We ran r2SCAN on orthorhombic ScNiB2 (Pnma, orthorhombic) and found that its heat of formation is -0.70 eV atom⁻¹.
When W(Cu) in I-Cu2MoS4 (I-42m, tetragonal) is calculated with the study of a defect in HSE06 (with r2SCAN+rVV10's lattice and size correction), the E_C − E_D (HSE06) is 1.09 eV and the depth of the deepest CTL from the closest band edge (HSE06 hybrid functional) is 0.90 eV.
We ran the study of a defect (r2SCAN, against HSE06's band edges) on Sb(Te) in monoclinic Cu2ZnSiTe3S (Cm, monoclinic) and found that its defect formation energy E_f (E_F at midgap, most favorable chemical potentials) is 0.80 eV.
We ran r2SCAN on the (114) face of orthorhombic TiW2Re (Immm, orthorhombic) and found that its surface energy per unit area is 3.56 J m-2.
We ran r2SCAN on the (100) face of orthorhombic Ni2O(PO4) (Pnma, orthorhombic) and found that its surface energy per unit area is 1.15 J m-2.
We ran HSE06 on tetragonal In2AlP3 (I-4m2, tetragonal) and found that its theoretical direct gap E_g^dir is 2.16 eV and its theoretical electronic band gap E_g with SOC included is 2.12 eV.
We ran r2SCAN+rVV10 on K2HgSnSe4 (I-42m) and found that its net magnetic moment μ is 0.00 μB per atom.
When tetragonal ZnInAlSe4 (I-4, tetragonal) is calculated with evGW0 from r2SCAN, the minimum direct band gap (evGW0) is 3.03 eV.
We ran r2SCAN+rVV10 on orthorhombic Zr3Fe4Si4 (Immm, orthorhombic) and found that its volume is 14.6 Å^3/atom.
When interstitial Zn in Ga2SiTe (I-42d) is calculated with r2SCAN+rVV10 (remark: with one Ga atom pushed out of its site, with the framework broken), the single-atom zinc binding energy in the host is -1.67 eV.
When orthorhombic CaNb3O6 (Immm, orthorhombic) (element: Nb) is calculated with PBEsol+U+V, the mean Hubbard parameter U from linear-response calculations is 4.11 eV, the linear-response inter-site V averaged over the ligands is 1.09 eV and the fraction of d character at the top of the valence band in PBEsol+U+V is 75 %.
We ran the study of adsorption in HSE06+D4 (starting from r2SCAN+rVV10's structures) on the (110) face of tetragonal Rb2NaBiSe4 (I-42m, tetragonal) (slab: large) and found that its H adsorption energy (HSE06+D4) is 0.00 eV.
When tetragonal BaNd2CuO5 (P4/mbm, tetragonal) is calculated with r2SCAN, the volume is 14.6 Å^3/atom. In the lab, it shows a volume of 14.49 Å³/atom (diffraction).
When orthorhombic Mn6Rh5Al (Cmmm, orthorhombic) is calculated with r2SCAN, the crystallographic density D_x is 8.75 g cm⁻³, the energy above the lowest-energy combination of other phases is 38 meV/atom, the cohesive energy per atom is 4.69 eV atom⁻¹ and the density of states at the Fermi energy is 0.44 per eV per atom.
When β-Al2TiO5 (ion: H, by: interstitial, directions: 3) is calculated with a learned potential (on structures that it relaxed and DFT didn't), the MLFF-predicted migration energy E_m for 3D diffusion of H_i is 1.767 eV.
When the (001) surface of Mg2OS (Pmmn) is calculated with r2SCAN, the surface energy per unit area is 0.66 J m-2.
When neutral v(N) in rhombohedral LuHfN2 (R-3m, rhombohedral) (N-rich) is calculated with r2SCAN, the formation enthalpy is 4.52 eV.
We ran r2SCAN on the (0001) surface of Y9Ga5S21 (P63) and found that its surface energy per unit area is 0.67 J m-2.
When a neutral Bi vacancy in BiPdTe (P213) (Bi-rich) is calculated with r2SCAN, the formation enthalpy is 1.61 eV.
When rhombohedral Fe2Co4GaSi (R-3m, rhombohedral) is calculated with r2SCAN, the elongation of the equilibrium morphology is 1.006, the flatness of the equilibrium crystal habit is 1, the weighted surface energy γ̄ (Wulff shape) is 2.45 J m-2, the energy of formation of a 5 nm nanocrystal is -0.137 eV atom⁻¹ and the Wulff crystal sphericity is 0.94.
We ran r2SCAN+rVV10 on rhombohedral Zr4C3N (R-3m, rhombohedral) and found that its modulus of rigidity (G) is 184 GPa and its elastic modulus is 440 GPa.
When monoclinic LiVO3 (C2/c) is calculated with r2SCAN, the net magnetic moment μ is 0.00 μB per atom.
We ran PBEsol on Pb7Zr8GeO24 (P1) and found that its net magnetic moment μ is 0.00 μB per atom.
We ran r2SCAN on the (131) face of orthorhombic YMg4Ga2 (Cmmm, orthorhombic) (remark: on (131), next to Y) and found that its dissociative adsorption barrier of gas-phase H2 (r2SCAN) is 0.116 eV, its r²SCAN barrier height ΔE‡ for dissociating adsorbed H2 is 0.31 eV and its energy of the H2 dissociation transition state with the r2SCAN functional is 0.12 eV.